Calculated properties

* Bi3GaSe6 (P3m1): r²SCAN+rVV10 volume 27.7 Å³ per atom
* Ir2VO7 (iridium vanadium oxide) (P2/c): r²SCAN+rVV10 volume 10.3 Å³ per atom
* GaSnSbSe5 (Pnma): r²SCAN+rVV10 volume 26.6 Å³ per atom
* AgAu5Se3 (C2/m): r²SCAN+rVV10 volume 22.1 Å³ per atom
* Cu2RuO4 (copper ruthenium oxide) (P2/m): r2SCAN volume 10.9 Å³ per atom
* YNb3O6 (P-62m): r2SCAN volume 12.8 Å³ per atom
* K2SiO3 (Cmcm): r2SCAN volume 16.5 Å³ per atom [lab value: K2SiO3 (P21/c): volume = 16.80 Å³/atom (diffraction)]
* Cr5C2Se (Cmmm): r2SCAN volume 13.1 Å³ per atom
* AlSi3N5 (R3m): r2SCAN volume 9.8 Å³ per atom
* NbMnAuSnSi (P21/m): r2SCAN volume 17.4 Å³ per atom
* Li17Mg5Mn4N16 (lithium magnesium manganese nitride) (P1): r²SCANh volume 10.0 Å³ per atom
* Mn3RuGaSb5 (P63mc): r²SCAN+rVV10 volume 22.4 Å³ per atom